Task: estimate the HSE result for the lanthanum indium silicide LaInSi2 in No. 164.
Answer: near-Fermi-level density of states (DOS, window half-width ≈ 0.2 eV) 0.215 states/eV per atom

Q: What does GGA-PBEsol give for MgGeAs2 (magnesium germanium arsenide) in No. 33 (remark: doubtful)?
A: The static dielectric constant κ is 13.9.

Q: What does TM give for intermetallic Sc4IrAu in No. 123 (remark: doubtful)?
A: The magnetic moment per atom is 0.16 Bohr magnetons per atom.

Task: estimate the HSE result for intermetallic MoAg in No. 11.
Answer: calculated energy gap 0.00 eV

Task: estimate the PET-OMat-S (machine-learned potential) result for InGa4AsBi4 in No. 160.
Answer: isotropic shear modulus μ (Hill approximation) 17.35 GPa, modulus of elasticity (Hill average) 44.70 GPa, single-crystal elastic constant C11 60.01 GPa, single-crystal elastic constant C12 23.76 GPa, single-crystal elastic constant C13 20.06 GPa and single-crystal elastic constant C33 68.90 GPa

Task: estimate the rMS-RPBEl result for Sr4SbCl5 in No. 71 (fixed Ba4SbCl5 cell).
Answer: calculated energy gap 2.33 eV

Task: estimate the r²SCAN result for intermetallic Co2Cu5Ni in No. 10.
Answer: mixing energy relative to CoNi3 and CoCu3 in the R-3m structure 19.00 meV/atom, Poisson's ratio (Voigt–Reuss–Hill average) 0.328, longitudinal sound speed in the polycrystalline material 5.453 km s⁻¹, isotropic aggregate VS 2.758 km s⁻¹ and elastic-constant Debye temperature TD 411.5 K

Task: estimate the GGA-PBEsol result for the calcium platinum oxide Ca2PtO4 in No. 55.
Answer: heat of formation -2.08 eV per atom

Q: What does rVV10 give for LuAlBr6 in C2?
A: The isotropic shear modulus μ (Hill approximation) is 8.63 GPa, the modulus of elasticity (Hill average) is 22.20 GPa, the maximum phonon frequency at Γ (simulation cell) is 278.6 1/cm and the Poisson's ratio (Voigt–Reuss–Hill average) is 0.286.

Task: estimate the SCAN result for the gold vanadium selenide Au3VSe4 in No. 215.
Answer: mean atomic volume 25.8 Å³ per atom

Task: estimate the GGA-PBEsol result for BaSi2 (barium disilicide) in No. 212 (uniaxial [001] strain of +1.5%, laterally clamped).
Answer: strain energy 1.522 meV/atom and applied uniaxial stress (σ > 0 for tension) 1.288 GPa

Task: estimate the GGA-PBEsol result for PbFI in No. 129.
Answer: mean atomic volume 26.3 Å³ per atom
Experiment gives it a volume of 26.33 Å³/atom (293 K, diffraction).